ordered Mg0.5Zn0.5O (space group #115) by GLLB-SC => orientationally averaged effective hole mass (harmonic average) 1.075 m₀
Co2RhRu (space group #65) by r²SCAN+rVV10 => magnetic moment per atom 1.55 μB/atom
Ta3C2 (space group P63/mmc) by MACE-MPA-0 (machine-learned potential) => V/N 13.2 A^3/atom
orthorhombic perovskite barium zirconium trisulfide by DFT-PBEsol => formation energy per atom -1.91 eV per atom
GaBP2 (space group #156), biaxially strained by +1.6% in the (0001) plane, cell otherwise fixed by PET-OMat-S (machine-learned potential) (remark: without LO-TO splitting) => maximum zone-center phonon frequency (no LO-TO splitting) 674 cm^-1
ZrWS3Se (space group #156) by GFN1-xTB (tight binding) (remark: doubtful: it relaxed to a cell whose proportions differ from the given one's by over 8%) => lowest q = 0 optical phonon frequency ν_opt (minus sign if imaginary) 23.10 cm^-1
spinel CdY2S4, +0.5% (001) biaxial strain by DFT (LDA) => V/N 23.9 A^3/atom
ReMo3S8 (space group #187), +2% [11-20] uniaxial strain, lateral dimensions fixed by PBE+D3(BJ) => near-Fermi-level density of states (DOS, window half-width ≈ 0.4 eV) 0.266 states/eV per atom, E_strain 3.510 meV atom⁻¹, applied uniaxial stress (σ > 0 for tension) 3.195 GPa
CsCl-type MnHg (space group Pm-3m) by DFT-PBEsol (remark: not the ground state; without LO-TO splitting) => maximum zone-center phonon frequency (no LO-TO splitting) 160 cm^-1
TiHf2CN2 (space group #44) by PET-OMat-S (machine-learned potential) => V/N 11.3 A^3/atom
Ga4Al3N4As3 (space group Cm), on the lattice of Ga4Al3N4P3 by PBE+D4 => computed band gap 0.00 eV
Bi2Ag3AsSe6 (space group #164), at the lattice parameters of Ag3Bi2SbSe6 by DFT-PBE (remark: doubtful) => near-Fermi-level density of states (DOS, window half-width ≈ 0.4 eV) 0.099 states/eV per atom
AuInSe2 (space group P3m1) by DFT (LDA) => formation energy per atom -0.20 eV per atom
L10 PtFe (space group P4/mmm) by DFT-PBEsol => near-Fermi-level density of states (DOS, window half-width ≈ 0.2 eV) 0.644 states/eV per atom, mean magnitude of the group velocity on the Fermi surface 5.069 10⁵ m/s, degree of spin polarisation around EF -35.52 %, maximum atom-resolved spin moment 2.851 μ_B [experiment: ordered moment 2.8 μB (for Fe, by neutron diffraction, on a bulk sample)]
W2CoFeO8 (space group #3), biaxially strained by +3% in the (001) plane, cell otherwise fixed by MACE-MPA-0 (machine-learned potential) => E_strain 17.73 meV atom⁻¹, mean biaxial stress (tension positive) 7.369 GPa
Zn3STe2 (space group Cm), -1.5% biaxial strain in the (010) plane by PET-OMat-S (machine-learned potential) => E_strain 3.447 meV atom⁻¹, mean biaxial stress (tension positive) -1.453 GPa
HfSSe (space group #156) by rVV10 (remark: without LO-TO splitting) => maximum zone-center phonon frequency (no LO-TO splitting) 290 cm^-1
ordered Sn0.375Ge0.625 (space group #6), -0.5% (001) biaxial strain by GFN1-xTB (tight binding) => E_strain 0.182 meV atom⁻¹, mean biaxial stress (tension positive) 0.353 GPa
AuInCu6S4 (space group #148), -1.5% (10-10) biaxial strain by DFT-PBEsol (remark: doubtful: the cells may differ in a second way, such as a distortion that only some of them made, so their differences needn't come from the stated change) => E_strain 0.579 meV atom⁻¹, mean biaxial stress (tension positive) -0.451 GPa
PtVS4 (space group #10) by DFT (r2SCAN) (remark: doubtful: it includes the strain energy of another functional's geometry) => formation energy per atom -0.63 eV per atom
Ni3CoFe2Mn2 (space group #99) by MEAM (force field) => V/N 11.5 A^3/atom
Te8O (space group #5) by DFT-PBEsol => formation energy per atom -0.10 eV per atom
CuZnSi (space group #189) by DFT-PBEsol (remark: doubtful: it includes the strain energy of another functional's geometry) => formation energy per atom 0.14 eV per atom
Ga2InLuO6 (space group #164) by DFT-PBE => V/N 12.3 A^3/atom